formula, symmetry, system, functional, remark, result, observed
MoSSe, -, sheet, revPBE, -, mean in-plane Young's modulus of the sheet 109.1 N/m, -
CaGa₂P₂, P6₃/mmc, at 1 GPa, DFT (PBE), -, volume 21.1 Å³ per atom, -
In₂GaAlSb₄, Pm, ε_biax = +1.6% in the (100) plane, DFT (PBEsol), -, longest distance from Sb to its first shell of neighbours 2.842 Å; strain normal to the (100) plane -1.615 %, -
CuPt-type InAlP₂, -, -, HSE06@PBE, -, computed smallest direct gap 2.392 eV, "In0.5Al0.5P (zincblende random alloy, F-43m): smallest direct gap = 2.6 eV (film, low-temperature optical absorption)"
Mo4SSe7, Pm, -0.75% biaxial strain in the (001) plane, GFN1-xTB (tight binding), doubtful: it relaxed to a cell whose proportions differ from the given one's by over 8%, computed band gap 1.03 eV, -
PbSnSSe, Pmm2, ε_biax = -0.75% in the (001) plane, optB86b-vdW, -, "energy relative to the unstrained cell 0.984 meV/atom; mean in-plane stress, positive in tension -0.739 GPa", -
Mg₄SeTe₃, P3m1, ε_biax = +0.75% in the (0001) plane, DFT (PBE), without LO-TO splitting, highest zone-center phonon 290 cm⁻¹, -
Janus SnSSe, -, -, DFT (PBE), -, computed smallest direct gap 1.226 eV, -
Cd₂Zn₂S₃Se, P3m1, +3.6% uniaxial deformation along [11̄00], DFT-LDA, -, computed smallest direct gap 0.445 eV, -
Re₂S₃Te, P3m1, -, PBE+D3(BJ), -, density 8.916 g/cm³; mean distance to the nearest neighbour 2.442 Å; lattice constant a 3.220 Å; lattice constant c 12.36 Å; mean distance from the Re site to its 6 nearest neighbours 2.479 Å, -
In₂AuSb₃, P3̄m1, -, PET-MAD-S 1.6 (machine-learned potential), -, formation energy -0.02 eV per atom, -
Li₂ClI, R3̄m, ε_biax = -2.4% in the (101̄0) plane, DFT-LDA, without LO-TO splitting, highest zone-center phonon 365 cm⁻¹, -
Ni₂Ti₂N₃F₃, R3, -, SCAN, -, magnetic moment 0.40 μB per atom, -
W₃ReSe₈, P6̄m2, -, DFT-LDA, doubtful: it includes the strain energy of another functional's geometry, formation energy -0.48 eV per atom, -
TiZr₂O₆, C222, -, hybrid DFT (HSE06), -, computed band gap 5.88 eV, -
MnS, R3̄m, ε_biax = -1.5% in the (101̄0) plane, DFT (PBEsol), -, magnetic moment 0.00 μB per atom, -